{"compound": "AgCuZn2", "space_group": "R-3m, rhombohedral", "method": "DFT (PBEsol)", "theoretical band gap [eV]": 0.00}
{"compound": "hexagonal ZrP", "space_group": "P63/mmc", "system": "Hf substituting for Zr, 1 in 16", "method": "DFT (r2SCAN)", "density of states within about 0.4 eV of the Fermi level [states/eV per atom]": 0.299}
{"compound": "Si6C5Ge", "space_group": "Pm, monoclinic", "system": "P dopant on a C site (PC) (site 5 of 5), P doping level: 10%", "method": "hybrid DFT (HSE06)", "density of states within about 0.4 eV of the Fermi level [states/eV per atom]": 0.098}
{"compound": "Zr2TiN3", "space_group": "P-62c, hexagonal", "method": "DFT (r2SCAN)", "density of states within about 0.4 eV of the Fermi level [states/eV per atom]": 0.556, "energy of mixing from TiN and ZrN in the P-62m structure [meV/atom]": 53.39}
{"compound": "ScVO4", "space_group": "C2/c, monoclinic", "system": "Ag dopant on a vanadium site (Ag_{V}), substitution level 1/4", "method": "DFT (r2SCAN)", "theoretical widest gap near the Fermi level [eV]": 1.057, "theoretical gap between filled and empty levels [eV]": 1.057, "measured": "undoped ScVO4 (I41/amd): optical gap 3.49 eV (77 K, lowest band of the luminescence excitation spectrum)"}
{"compound": "6R-TaS2", "space_group": "R3m", "system": "Pt substituting for Ta (site 1 of 2), 1 in 8", "method": "HSE06+D3(BJ)", "density of states within about 0.4 eV of the Fermi level [states/eV per atom]": 0.362}
{"compound": "HfTaAu (100) surface", "space_group": "P4/nmm, tetragonal", "system": "8.6 Å thick", "method": "optB88-vdW", "remark": "doubtful: it includes the strain energy of another functional's geometry", "surface energy [J/m²]": 2.28}
{"compound": "Sr2PdIn2Sn4", "space_group": "I4/mmm, tetragonal", "method": "DFT (PBEsol)", "bulk modulus [GPa]": 53}